First-principles data

Q: What does PET-OMAD-S+D3(BJ) (machine-learned potential) give for HfSn3O8 [Pmmm] (at 4.5 GPa)?
A: The volume is 10.5 Å³ per atom.

Experiment gives GeSe (Pnma) a volume of 22.91 Å³/atom (diffraction).
Q: What does PBEsol give for rock-salt GeSe [Fm-3m]?
A: The volume is 21.5 Å³ per atom.

In the lab, Ti (P63/mmc) shows a volume of 17.66 Å³/atom (diffraction).
Task: estimate the revTPSS result for fcc Ti.
Answer: volume 16.9 Å³ per atom

Task: estimate the r2SCAN+D3(BJ) result for WMoSe2Te2 [P-6m2].
Answer: volume 22.8 Å³ per atom

Task: estimate the LDA result for Sn2GeSi [Pm] (-3% uniaxial strain along [001]).
Answer: volume 26.8 Å³ per atom

Experiment gives BaSnS2 (P21/c) a volume of 28.57 Å³/atom (diffraction).
Q: What does SevenNet-0 (machine-learned potential) give for BaSnS2 [P21/c]?
A: The volume is 31.5 Å³ per atom.

Q: What does AM05 give for Pt2GeSi [P2_1/m] (-0.5% biaxial strain in the (001) plane)?
A: The volume is 15.5 Å³ per atom.

Experiment gives unstrained Sn (I41/amd) a volume of 27.06 Å³/atom (298 K, diffraction).
Q: What does GFN1-xTB (tight binding) give for Sn [Imma] (-4.5% biaxial strain in the (001) plane) (remark: doubtful)?
A: The volume is 20.8 Å³ per atom.

Q: What does Stillinger-Weber (force field) give for CdZnSeTe [P3m1] (+1.6% uniaxial strain along [11-20])?
A: The volume is 28.0 Å³ per atom.

In experiments on C (Fd-3m), the volume is 5.67 Å³/atom (303 K, diffraction).
Task: estimate the GFN1-xTB (tight binding) result for C [Ia-3].
Answer: volume 5.4 Å³ per atom

Q: What does PBE give for HfZrO4 [I4_1/a]?
A: The volume is 11.4 Å³ per atom.

Q: What does LAK give for Pb2SSe [P4/mmm] (+1% uniaxial strain along [001])?
A: The volume is 29.9 Å³ per atom.

Task: estimate the LDA result for SnCdO2 [P4/nmm].
Answer: volume 15.5 Å³ per atom

Q: What does GFN1-xTB (tight binding) give for W7Mo [P-4m2] (+1% uniaxial strain along [110])?
A: The volume is 17.8 Å³ per atom.

Task: estimate the r²SCAN result for Cd3Zn3S5Te [P3m1].
Answer: volume 23.9 Å³ per atom

Q: What does PBE+D3(BJ) give for WMoSe6 [Pmma]?
A: The volume is 32.1 Å³ per atom.

Task: estimate the PET-OMAD-S (machine-learned potential) result for Cd2STe [P3m1] (+0.75% biaxial strain in the (0001) plane).
Answer: volume 29.5 Å³ per atom

Q: What does PBE give for Pb2ZrSnO6 [R3m]?
A: The volume is 14.7 Å³ per atom.

Task: estimate the PBE result for AgNi2Al [P3m1].
Answer: volume 13.6 Å³ per atom

Task: estimate the PET-OMat-S (machine-learned potential) result for AgPb3 [I4/mmm] (-0.75% biaxial strain in the (100) plane).
Answer: volume 28.4 Å³ per atom

Q: What does CHGNet 0.3.0 (machine-learned potential) give for VRuO4 [Cmmm] (+2.4% uniaxial strain along [001]) (remark: doubtful: it relaxed to a cell whose proportions differ from the given one's by over 8%)?
A: The volume is 10.7 Å³ per atom.

Q: What does PBE give for KScSn2O6 [Pmm2] (+0.75% biaxial strain in the (010) plane)?
A: The volume is 14.2 Å³ per atom.

Task: estimate the r²SCAN result for Zr2GeSiTe8 [Pmmm].
Answer: volume 31.7 Å³ per atom

Task: estimate the SevenNet-l3i5 (machine-learned potential) result for SrCaRu2O6 [I-42m] (+1.5% uniaxial strain along [100]).
Answer: volume 12.2 Å³ per atom

Task: estimate the LDA result for MgZn5O6 [Cm] (+0.8% biaxial strain in the (001) plane).
Answer: volume 11.6 Å³ per atom

Q: What does SevenNet-0 (machine-learned potential) give for MoWAl2N4 [P3m1]?
A: The volume is 11.6 Å³ per atom.

In experiments on H4FeO2Cl2 (C2/m), the volume is 12.06 Å³/atom (diffraction).
Q: What does SevenNet-l3i5 (machine-learned potential) give for rokühnite (H4FeO2Cl2)?
A: The volume is 13.3 Å³ per atom.

Q: What does PBE+D3(BJ) give for MgSn5O6 [P4mm]?
A: The volume is 17.3 Å³ per atom.

In experiments on unstrained HoAs (Fm-3m), the volume is 24.02 Å³/atom (diffraction).
Q: What does PET-OMat-S (machine-learned potential) give for HoAs [Fm-3m] (-3% biaxial strain in the (110) plane) (remark: not the ground state)?
A: The volume is 23.3 Å³ per atom.

Task: estimate the PBEsol result for half-Heusler HoPtBi (remark: not the ground state).
Answer: volume 24.7 Å³ per atom

Experimentally, CsBiF6 (R-3) has a volume of 18.78 Å³/atom (diffraction).
Task: estimate the PET-OMat-S (machine-learned potential) result for CsBiF6 [R-3].
Answer: volume 21.1 Å³ per atom

Q: What does PBE give for TiNb2Mo5 [Cm] (-2.4% biaxial strain in the (001) plane)?
A: The volume is 15.9 Å³ per atom.